- cubic MoCaBa2O6 (Fm-3m): PBEsol Hill-averaged Poisson ratio 0.269, vL (polycrystal) 6.073 km/s, isotropic aggregate VS 3.417 km/s, θD from elastic constants 462.7 K
- rocksalt barium monoselenide: r²SCAN Hill-averaged Poisson ratio 0.249, vL (polycrystal) 3.785 km/s, isotropic aggregate VS 2.189 km/s, θD from elastic constants 216.8 K
- TiSiO4 (F-43m): PBEsol Hill-averaged Poisson ratio 0.397, vL (polycrystal) 8.970 km/s, isotropic aggregate VS 3.707 km/s, θD from elastic constants 455.8 K
- TcO3 (Pm-3m): PBE Hill-averaged Poisson ratio 0.269, vL (polycrystal) 9.011 km/s, isotropic aggregate VS 5.062 km/s, θD from elastic constants 708.0 K
- cubic rubidium fluoride (Fm-3m): PBE+D4 Hill-averaged Poisson ratio 0.279, vL (polycrystal) 3.459 km/s, isotropic aggregate VS 1.916 km/s, θD from elastic constants 222.7 K [measured: Poisson's ratio = 0.299 (NaCl structure, polycrystal, 298 K, Voigt-Reuss-Hill average of single-crystal constants, from single-crystal elastic constants), longitudinal speed of sound = 3.416 km/s (rock salt, 295 K, Hill average of single-crystal constants, ultrasonic pulse), transverse speed of sound = 1.82 km/s (rock salt, polycrystal), Debye temperature = 228 K]
- monoclinic Zr2Hf4CS5 (Cm): MACE-MPA-0 (machine-learned potential) Hill-averaged Poisson ratio 0.283, vL (polycrystal) 4.720 km/s, isotropic aggregate VS 2.595 km/s, θD from elastic constants 334.8 K
- rock-salt CaO (Fm-3m): PBE Hill-averaged Poisson ratio 0.211, vL (polycrystal) 8.067 km/s, isotropic aggregate VS 4.880 km/s, θD from elastic constants 664.3 K [measured: Poisson's ratio = 0.212 (rock salt, 298 K, Hill average of single-crystal constants, ultrasonic pulse), longitudinal speed of sound = 8.211 km/s (rock salt, single crystal, 298 K, Hill average from single-crystal constants, ultrasonic pulse), transverse speed of sound = 4.932 km/s (rock salt, 298 K, Hill average of single-crystal constants, ultrasonic pulse), Debye temperature = 654 K (lime, from elastic constants)]
- cubic ReBa2LiO6 (Fm-3m), lattice fixed to that of LiSr2ReO6: r²SCAN Hill-averaged Poisson ratio 0.301, vL (polycrystal) 5.650 km/s, isotropic aggregate VS 3.016 km/s, θD from elastic constants 437.1 K
- cubic TiBiO3 (Pm-3m): PBEsol Hill-averaged Poisson ratio 0.380, vL (polycrystal) 5.582 km/s, isotropic aggregate VS 2.455 km/s, θD from elastic constants 359.8 K
- cubic LiMoTa2 (Fm-3m): PBEsol Hill-averaged Poisson ratio 0.390, vL (polycrystal) 4.335 km/s, isotropic aggregate VS 1.844 km/s, θD from elastic constants 246.8 K
- SrTe2 (Pa-3): PBE Hill-averaged Poisson ratio 0.380, vL (polycrystal) 2.706 km/s, isotropic aggregate VS 1.190 km/s, θD from elastic constants 115.2 K
- cubic cadmium thioindate (Fd-3m): PBEsol Hill-averaged Poisson ratio 0.355, vL (polycrystal) 4.602 km/s, isotropic aggregate VS 2.184 km/s, θD from elastic constants 257.9 K [measured: Debye temperature = 480 K (200 K, calorimetric, effective value from heat capacity at this temperature)]
- rocksalt caesium fluoride (Fm-3m): r²SCAN Hill-averaged Poisson ratio 0.319, vL (polycrystal) 2.939 km/s, isotropic aggregate VS 1.516 km/s, θD from elastic constants 168.1 K [measured: Poisson's ratio = 0.323 (NaCl structure, polycrystal, 298 K, Voigt-Reuss-Hill average of single-crystal constants, from single-crystal elastic constants), Debye temperature = 245 K (from measurements near half the Debye temperature)]
- cubic lanthanum hexaboride (Pm-3m): r²SCAN Hill-averaged Poisson ratio 0.195, vL (polycrystal) 8.779 km/s, isotropic aggregate VS 5.403 km/s, θD from elastic constants 817.6 K [measured: Poisson's ratio = 0.2, Debye temperature = 885 K]
- zinc-blende InP (F-43m): optB88-vdW Hill-averaged Poisson ratio 0.284, Vickers hardness (empirical model) 4.560 GPa, vL (polycrystal) 4.671 km/s, isotropic aggregate VS 2.565 km/s, θD from elastic constants 286.0 K [measured: Poisson's ratio = 0.369 (zincblende, single crystal, 300 K, stress and transverse strain within {111} plane, from measured elastic constants, ultrasonic wave velocities), microindentation hardness = 4.1 GPa, longitudinal speed of sound = 5.13 km/s, transverse speed of sound = 3.1 km/s (zincblende, 300 K), Debye temperature = 321 K (zincblende, 300 K)]
- cubic cesium hexaiodoplatinate (Fm-3m): PBE Hill-averaged Poisson ratio 0.297, vL (polycrystal) 2.032 km/s, isotropic aggregate VS 1.092 km/s, θD from elastic constants 104.7 K
- B1 lead(II) telluride: LDA (remark: doubtful) Hill-averaged Poisson ratio 0.247 [measured: Poisson's ratio = 0.28 (300 K, ultrasonic pulse-echo)]
- cubic CSiO4 (F-43m): PBEsol Hill-averaged Poisson ratio 0.337, vL (polycrystal) 11.37 km/s, isotropic aggregate VS 5.642 km/s, θD from elastic constants 791.9 K
- cubic InCr3N4 (Pm-3m): PBE (remark: not the ground state) Hill-averaged Poisson ratio 0.254, vL (polycrystal) 7.464 km/s, isotropic aggregate VS 4.287 km/s, θD from elastic constants 652.4 K
- cubic Pd2Ba (Fd-3m), lattice fixed to that of CaPd2: PBEsol Hill-averaged Poisson ratio 0.352, vL (polycrystal) 4.596 km/s, isotropic aggregate VS 2.194 km/s, θD from elastic constants 278.6 K
- vacancy-ordered double perovskite rubidium hexachlorostannate(IV): BLYP Hill-averaged Poisson ratio 0.296, vL (polycrystal) 2.409 km/s, isotropic aggregate VS 1.296 km/s, θD from elastic constants 133.6 K
- cubic hafnium dioxide (Pa-3): PBEsol Hill-averaged Poisson ratio 0.317, vL (polycrystal) 6.228 km/s, isotropic aggregate VS 3.224 km/s, θD from elastic constants 479.9 K [measured: HfO2 (P21/c): Debye temperature = 484 K (polycrystal, from elastic constants, from sonic-resonance elastic moduli); HfO2 (phase not stated): Poisson's ratio = 0.25 (bulk value)]
- AuCu3-type Sn3Y (Pm-3m): r²SCAN Hill-averaged Poisson ratio 0.363, vL (polycrystal) 3.519 km/s, isotropic aggregate VS 1.629 km/s, θD from elastic constants 184.7 K [measured: Debye temperature = 210 K (calorimetric)]
- cubic CuPt7 (Fm-3m): PBEsol Hill-averaged Poisson ratio 0.353, vL (polycrystal) 4.410 km/s, isotropic aggregate VS 2.101 km/s, θD from elastic constants 287.7 K